Calculated properties

formula & symmetry & case & method & result & lab value \\
\hline
1T-NbS2 & P-3m1 & - & GFN1-xTB (tight binding) & bulk modulus B 80 GPa & NbS2 (3-layer polytype, R3m): bulk modulus 57 GPa (powder X-ray diffraction in a diamond anvil cell to 14 GPa) \\
Sr$_{2}$Ca$_{2}$Sn$_{3}$GeN$_{4}$ & Pm, #6 & - & HSE06 & DOS within ~0.4 eV of E$_{F}$ 0.154 states/eV per atom & - \\
ZnGaSnBi$_{3}$ & Imm2, #44 & +4.5% [001]/[100] shear strain & HSEsol & calculated band gap E$_{g}$ 0.00 eV & - \\
Pb$_{2}$H$_{4}$O$_{2}$SSe & Pc, #7 & - & r2SCAN+rVV10 & enthalpy of formation -0.31 eV per atom & - \\
TaCrIrNi & Pmmm, #47 & - & PBEsol+SOC & DOS within ~0.2 eV of E$_{F}$ 0.836 states/eV per atom; highest spin magnetic moment among all atomic sites 0.118 μB; maximum on-site orbital magnetic moment (absolute value) 0.003 μB & - \\
C$_{5}$Cl$_{2}$BrI$_{2}$N & P2$_{1}$/c, #14 & - & r2SCAN+D3(BJ) & direction-averaged hole mass m$_{h}$ (harmonic mean) 2.015 mₑ; G$_{H}$ 3.91 GPa; Young's modulus E in the Hill approximation 10.39 GPa; ν$_{VRH}$ 0.329 & - \\
Ba$_{2}$SbAsO$_{6}$ & Cm, #8 & - & BLYP & CBM effective mass 0.38 mₑ & - \\
t-elemental selenium & - & - & MACE-MPA-0+D3(BJ) (machine-learned potential) & mean atomic volume 28.7 Å³ per atom & volume 27.26 Å³/atom (diffraction) \\